formula & symmetry & system & functional & remark & result & observed \\
\hline
NaO₂Cl & C2/c & - & HSE06 hybrid DFT & doubtful & formation energy -0.6 eV/atom & formation enthalpy = -307.02 kJ/mol (298 K) \\
TaTe₂Se₂ & Pma2 & - & r2SCAN+rVV10 & - & calculated band gap 0.0 eV & - \\
ScIrSn & P4/nmm & - & LAK & - & density of states within about 0.4 eV of the Fermi level 0.296 states/eV per atom & - \\
LaPt₂Ge (001) & Pnma & 8.8 Å film & HSE06 hybrid DFT & - & work function 3.2 eV & - \\
M'-GdTaO₄ & - & - & DFT (PBEsol) & - & volume 12 Å³/atom & volume = 12.61 Å³/atom (diffraction) \\
Zr₃FeCu & C2/m & - & r2SCAN meta-GGA & - & lattice constant a 8.966 Å; lattice constant b 5.703 Å; lattice constant c 8.305 Å; density 7.093 g/cm³; mean distance to the nearest neighbour 2.544 Å; β of the conventional cell 119.9 ° & - \\
NaTaN₂ & I-42d & O replacing N, 1 in 16 & r2SCAN meta-GGA & - & lattice constant a 5.270 Å; lattice constant c 8.984 Å; mean distance from the doped site to its 2 nearest neighbours 1.980 Å; change in volume per atom -0.024 % & - \\
Ag3Te & Pm-3m & (111) surface, 9.8 Å film & r2SCAN+SOC & - & work function 4.5 eV & - \\